gold (space group Fm3̄m), under 4 GPa pressure; PBEsol; density of states within about 0.2 eV of the Fermi level: 0.279 states/eV per atom; mean Fermi velocity: 13.49 10⁵ m/s; Drude plasma energy (mean over directions): 9.046 eV; resistivity times mean free path, ρλ (mean over directions): 8.227 10⁻¹⁶ Ω m² [experiment: Au (Fm-3m) at ambient pressure: plasma energy 8.83 eV (optical constants)]
La₃Zr₃In₂C₂ (space group P4̄m2); revTPSS; density of states within about 0.2 eV of the Fermi level: 0.549 states/eV per atom
Ta2S5 (space group P2/m), at 3 GPa; r2SCAN+rVV10; density of states within about 0.2 eV of the Fermi level: 0.469 states/eV per atom
Ti₂NbRu₃ (space group P4/mmm); WC; density of states within about 0.2 eV of the Fermi level: 0.547 states/eV per atom
PbZn₂PSb (space group P4mm); PBE; density of states within about 0.2 eV of the Fermi level: 0.373 states/eV per atom
BaYAs (space group I4/mmm); AM05; density of states within about 0.2 eV of the Fermi level: 0.980 states/eV per atom
LaPt2GeSn (space group Pmm2); PBE; density of states within about 0.2 eV of the Fermi level: 0.584 states/eV per atom
C15 CaAl2 (space group Fd-3m); PBE; density of states within about 0.2 eV of the Fermi level: 0.452 states/eV per atom
InGa3N3Sb (space group P3m1), -1.6% biaxial strain in the (0001) plane; LDA; density of states within about 0.2 eV of the Fermi level: 0.119 states/eV per atom; energy relative to the unstrained cell: 8.255 meV/atom; mean in-plane stress, positive in tension: -5.649 GPa
ordered Li₂Sn₀.₅Si₀.₅P₂ (space group Amm2); PBEsol; density of states within about 0.2 eV of the Fermi level: 0.223 states/eV per atom
TaMoN₂ (space group P6̄m2), under 6 GPa pressure; PBEsol; density of states within about 0.2 eV of the Fermi level: 0.433 states/eV per atom; mean Fermi velocity: 5.027 10⁵ m/s
NbSTe (space group P3̄m1); PBE+D3(BJ); density of states within about 0.2 eV of the Fermi level: 0.613 states/eV per atom
epsilon-niobium nitride (space group P6₃/mmc), initial structure: P63/mmc; PBE; density of states within about 0.2 eV of the Fermi level: 0.599 states/eV per atom; energy relative to the WC type structure: 190.3 meV/atom
Ti₃MoSi₃Ge (space group Pm), uniaxial [100] strain of -3%; r2SCAN+rVV10; density of states within about 0.2 eV of the Fermi level: 0.524 states/eV per atom
indium(I) sulfide (space group Pn3̄m); PW91 (remark: doubtful); density of states within about 0.2 eV of the Fermi level: 0.662 states/eV per atom
WN (space group P63mc); PW91; density of states within about 0.2 eV of the Fermi level: 0.686 states/eV per atom; mean Fermi velocity: 3.928 10⁵ m/s
AuGa₃ (space group P6₃/mmc); r2SCAN+D4 (remark: doubtful); density of states within about 0.2 eV of the Fermi level: 0.320 states/eV per atom
IrNiCuAl (space group P4mm); LAK; density of states within about 0.2 eV of the Fermi level: 0.606 states/eV per atom; mean Fermi velocity: 3.467 10⁵ m/s
tetragonal perovskite SRO (space group I4/mcm), biaxially strained by +2% in the (001) plane; rev-vdW-DF2; density of states within about 0.2 eV of the Fermi level: 0.617 states/eV per atom; spin polarisation near the Fermi level: -22.39 %; largest spin moment on one atom: 1.139 μB [experiment: unstrained SrRuO3 (perovskite, Pnma): ordered moment 1.4 μB (for Ru, neutron diffraction)]
Ti3Zn (space group Pmm2), +1.5% biaxial strain in the (001) plane, other dimensions held; WC; density of states within about 0.2 eV of the Fermi level: 1.060 states/eV per atom; mean Fermi velocity: 1.444 10⁵ m/s; energy relative to the unstrained cell: 5.837 meV/atom; mean in-plane stress, positive in tension: 3.756 GPa
CuSn₂ZnO₄ (space group P4mm); LDA; density of states within about 0.2 eV of the Fermi level: 0.230 states/eV per atom
ordered CuS₀.₄Se₀.₄Te₀.₂ (space group R3m); PBE; density of states within about 0.2 eV of the Fermi level: 0.841 states/eV per atom
TiTaO₄ (space group Cmmm), under 15 GPa pressure; LDA; density of states within about 0.2 eV of the Fermi level: 0.554 states/eV per atom
VZnAs (space group C2); PBE; density of states within about 0.2 eV of the Fermi level: 0.787 states/eV per atom
Ta₂VN₃ (space group R32); LDA (remark: doubtful); density of states within about 0.2 eV of the Fermi level: 0.068 states/eV per atom
GaAl (space group C2/m); r2SCAN (remark: doubtful: the k-mesh, or the interpolation on it, may be too coarse); density of states within about 0.2 eV of the Fermi level: 0.359 states/eV per atom
Nb₂CAs MAX phase (space group P6₃/mmc); TPSS; density of states within about 0.2 eV of the Fermi level: 0.352 states/eV per atom
Ru₃Pt (space group Pm3̄m); LDA; density of states within about 0.2 eV of the Fermi level: 0.960 states/eV per atom; mean Fermi velocity: 6.312 10⁵ m/s
beta-nickel monoaluminide; LDA; density of states within about 0.2 eV of the Fermi level: 0.397 states/eV per atom; mean Fermi velocity: 7.529 10⁵ m/s; shear modulus (Hill average): 82.97 GPa; Young's modulus (Hill average): 217.3 GPa; elastic constant C11: 243.5 GPa; elastic constant C12: 163.6 GPa [experiment: shear modulus 76 GPa, Young's modulus 183.1 GPa (ultrasonic pulse-echo), C11 211.5 GPa (single crystal), C12 135.4 GPa (single crystal)]
MnFePt₃Ni₃ (space group P4mm); WC; density of states within about 0.2 eV of the Fermi level: 0.720 states/eV per atom; spin polarisation near the Fermi level: -34.46 %; largest spin moment on one atom: 3.451 μB
gallium arsenide (space group P6₃/mmc); LDA; density of states within about 0.2 eV of the Fermi level: 0.459 states/eV per atom
ordered Ta₀.₅Nb₀.₅O₂ (space group Cmmm), under 12 GPa pressure; AM05; density of states within about 0.2 eV of the Fermi level: 0.433 states/eV per atom